We ran GLLB-SC on a neutral sulfur vacancy (V_{S}) (next to 4 Zn) in rhombohedral Zn2MgS3 in R3m (supercell of 24 atoms) and found that its theoretical largest eigenvalue gap in the neighborhood of the Fermi level is 2.799 eV and its theoretical energy gap between occupied and unoccupied states is 2.799 eV.

We ran SevenNet-l3i5 (machine-learned potential) on the (11-20) surface of TlGaPAs in R3m (8.3 Å film) and found that its specific surface energy is 0.41 J/m2.

We ran r2SCAN+D3(BJ) on rhombohedral In4CdAs4S in R3m (remark: doubtful: it includes the strain energy of another functional's geometry) and found that its heat of formation is -0.44 eV/atom.

When a two-dimensional structure of 2H-tin(IV) sulfide (1-layer slab) is calculated with PBE0@PBE, the ionisation energy is 7.68 eV. In the lab, SnS2 (P-3m1) shows an ionisation energy of 6.44 eV (single crystal, 300 K, slight surface contamination, possible band bending, XPS).

When a (100) slab of orthorhombic ordered Si2.5Ge1.5C in Imm2 (3.5 Å slab) is calculated with DFT (PBEsol), the electron affinity is 4.40 eV.

We ran DFT-LDA on orthorhombic CaGe in Cmcm and found that its cell parameter a is 4.427 Å, its unit-cell edge length b is 10.59 Å, its c is 3.931 Å, its theoretical density is 4.062 g cm⁻³, its average distance from each atom to its closest neighbor is 2.787 Å and its shortest interatomic distance d_min is 2.543 Å. Measurements on it find a = 4.57, b = 10.832, c = 3.998 Å (single crystal, 200 K, single-crystal X-ray diffraction, on the paper's own axes).

When the (010) surface of Ge2SiN4 in P21/m (7.5 Å film) is calculated with HSE06@PBE, the ionisation energy is 6.71 eV.

When tetragonal MnZrBa2O6 in P4/mmm is calculated with DFT (PBEsol) (remark: not the ground state; doubtful: it includes the strain energy of another functional's geometry), the heat of formation is -2.83 eV/atom.

We ran MACE-MPA-0 (machine-learned potential) on a neutral tin vacancy (V_{Sn}) (next to 6 Se) in trigonal Sn3SSe2 in P-3m1 (24-atom cell, chemical potentials of the pure elements) and found that its ΔEf is 0.67 eV.

We ran DFT (PBEsol) on cubic copper tantalum selenide in P-43m and found that its cell parameter a is 5.584 Å, its theoretical density is 6.558 g cm⁻³, its average distance from each atom to its closest neighbor is 2.429 Å and its average nearest-neighbor distance around Cu (CN = 4) is 2.427 Å. Experimentally, Cu3TaSe4 (P-43m) has a = 5.661 Å (single crystal, 298 K, single-crystal X-ray diffraction).

We ran DFT-LDA on a neutral Ga-on-As antisite (site 1 of 5) in Ga4AlAs5 in Cm (30-atom cell, from the pure elements) and found that its ΔEf is 2.11 eV.

When TaW3S4Se4 in P3m1 is calculated with DFT (PBE), the density of electronic states g(E) within roughly 0.4 eV on either side of the Fermi level is 0.194 states/eV per atom.

We ran DFT (PBEsol) on a (001) slab of rock-salt titanium mononitride (14.7 Å slab) and found that its specific surface energy is 1.53 J/m2.

When the (111) surface of Ru in Fm-3m (6.5 Å film) is calculated with RPBE, the density of electronic states g(E) within roughly 0.2 eV on either side of the Fermi level is 0.955 states/eV per atom.

When orthorhombic Cu3AgCo in Imm2 is calculated with revPBE, the theoretical energy gap is 0.00 eV.

We ran DFT (PBE) on triclinic ordered Hf0.25Ti0.25Zr0.5O2 in P1 and found that its ΔE_mix vs. Pc HfZrO4 and Pc TiZrO4 is 13.26 meV per atom.

When a sheet of In2SbI in P63mc (2 layers) is calculated with r2SCAN meta-GGA (remark: doubtful), the electron affinity is 3.76 eV.

We ran r2SCAN+SOC on a (11-20) slab of hexagonal barium disilicide in P6/mmm (4.1 Å slab) (remark: doubtful: it includes the strain energy of another functional's geometry) and found that its specific surface energy is 0.55 J/m2.

We ran SevenNet-l3i5 (machine-learned potential) on Bi substituting for Ti in TiGeO4 in Pnc2 (1 in 4) and found that its substitutional energy is 6.89 eV.

We ran DFT (PBEsol) on Ge2STe in Cm and found that its theoretical largest eigenvalue gap in the neighborhood of the Fermi level is 0.622 eV and its theoretical energy gap between occupied and unoccupied states is 0.622 eV.

When a two-dimensional structure of monoclinic Bi2YSbS6 in Cm (1-layer slab) is calculated with PBE+D3(BJ) (remark: doubtful), the electron affinity is 4.80 eV.

When a neutral tungsten vacancy (V_{W}) in hexagonal tungsten carbide in P-6m2 (-3% biaxial strain in the (0001) plane, 36-atom supercell) is calculated with DFT (PBE), the mean outward displacement of first-shell atoms from the defect site is 0.076 Å and the largest displacement magnitude among host-lattice atoms is 0.089 Å.

When a neutral palladium vacancy (V_{Pd}) in tetragonal NiPd2IrGe2 in P-4m2 (supercell of 24 atoms) is calculated with DFT (PBE), the mean outward displacement of first-shell atoms from the defect site is -0.007 Å and the largest displacement magnitude among host-lattice atoms is 0.108 Å.

When monoclinic ordered PtS0.5Se1.5 in Cm is calculated with r2SCAN+rVV10, the density of electronic states g(E) within roughly 0.2 eV on either side of the Fermi level is 0.078 states/eV per atom.